DFT results

Crystal  Space group  Case  experiment  Functional  Result
Bi2As  No. 164  -  -  vdW-DF3-opt2  calculated density 8.37 g/cm³; decomposition energy (negative if stable) 119 meV/atom; electronic DOS g(EF) 0.28 per eV per atom
B2 MgAg  No. 221  -  density = 6.042 g/cm³ (single crystal, 298 K)  r²SCAN  calculated density 6.09 g/cm³; decomposition energy (negative if stable) -29 meV/atom; E_coh 2.50 eV atom⁻¹; electronic DOS g(EF) 0.27 per eV per atom
Li5Cu5Zn6Ga4  No. 82  -  -  r²SCAN  formation energy -0.18 eV atom⁻¹
Ca2Pd2Cd  No. 71  -  -  r²SCAN+rVV10  magnetic moment 0.00 μB per atom
Na2TiMo2O9  P3c1  -  -  r²SCAN  formation energy -2.38 eV atom⁻¹
RbBaInI4  No. 9  -  -  G₀W₀@r²SCAN (with r²SCAN's spin-orbit coupling added)  calculated direct QP gap (G₀W₀+SOC) 4.47 eV; calculated direct QP gap minus fundamental QP gap (G_0W_0, SOC included) 0.05 eV
CuGaI4  I-4  -  volume = 35.91 Å³/atom (diffraction)  r²SCAN+rVV10  average volume per atom 35.2 Å³ per atom
tetragonal scheelite BiVO4  -  -  BiVO4 (Pbcn): volume = 13.46 Å³/atom (diffraction)  r²SCAN+rVV10  average volume per atom 12.6 Å³ per atom
Na2Ni2GeSi  No. 99  -  -  PBEsol  calculated Eg 0.00 eV
Li3B2  No. 194  -  -  r²SCAN+rVV10  average volume per atom 13.3 Å³ per atom
Mg3In  No. 225  compare: structure  -  PBEsol  volume V from the PBE functional revised for solids (PBEsol) 22.13 Å³ per atom; E_f (PBEsol) -0.053 eV atom⁻¹
ScOsSn  No. 189  element: Sn  -  a learned potential, harmonic, on a structure that the potential relaxed and DFT didn't  lowest Γ-point optical phonon frequency from a machine-learned potential (negative if imaginary) 79 1/cm; MLIP highest zone-center phonon frequency without the non-analytical correction 260 1/cm; lowest phonon frequency at cell-doubling wavevectors from a machine-learning potential (negative if imaginary) 45 1/cm; most negative phonon frequency (MLIP, 0 if no imaginary modes) 0 1/cm; highest phonon frequency from a machine-learned interatomic potential 262 1/cm; MLIP-predicted mean phonon wavenumber 157 1/cm
Hg2Nb2O6Se  C2  -  -  r²SCAN  magnetic moment 0.00 μB per atom
Sr2RhH4  No. 139  -  -  r²SCAN  intrinsic resistivity at 300 K 21.2 μΩ cm
BiAuO2  No. 12  -  -  r²SCAN  average volume per atom 17.7 Å³ per atom
HfMoSi  No. 189  -  -  r²SCAN  calculated density 10.18 g/cm³; E_coh 6.21 eV atom⁻¹; electronic DOS g(EF) 0.792 per eV per atom
LiY3SiSe6S  No. 173  -  -  r²SCAN+rVV10  average volume per atom 22.2 Å³ per atom
SbB3O6  No. 5  -  -  r²SCAN  electron effective mass 0.99 m_e
YAcBr6  P-6  temperature: 300  -  Boltzmann equation in PET-MAD, on a structure that the potential relaxed and DFT didn't  average κL at room temperature (MLIP, BTE) 0.88 W m⁻¹ K⁻¹; BTE-calculated κ_latt in the direction of easiest heat flow at room temperature (ML interatomic potential) 1.27 W m⁻¹ K⁻¹; phonon thermal conductivity κph in the direction where it is lowest, from the Boltzmann equation with an ML potential at room temperature 0.68 W m⁻¹ K⁻¹; ratio of κL along the most conductive direction to that along the least conductive at room temperature (Boltzmann transport, ML interatomic potential) 1.88; Tr(κL)/3 of the isotope-pure crystal at room temperature from the phonon Boltzmann equation with an ML interatomic potential 0.88 W m⁻¹ K⁻¹; MLIP-predicted mean relative line width of the phonon modes at room temperature from the Peierls-Boltzmann equation 4.7 %
Ra2ZnF6  No. 225  -  -  r²SCAN  calculated density 7.27 g/cm³; decomposition energy (negative if stable) 43 meV/atom; E_coh 4.64 eV atom⁻¹
Na2Ca2NCl3  No. 164  -  -  HSE06  calculated direct band gap 3.41 eV
Cd2OF2  No. 122  -  -  r²SCAN+D4  magnetic moment 0.00 μB per atom
Tl4ZrS4  No. 14  -  -  r²SCAN+rVV10  calculated Eg 2.46 eV
TmZn2  Imma  -  -  r²SCAN  shear elastic modulus 51 GPa; Young's modulus 126 GPa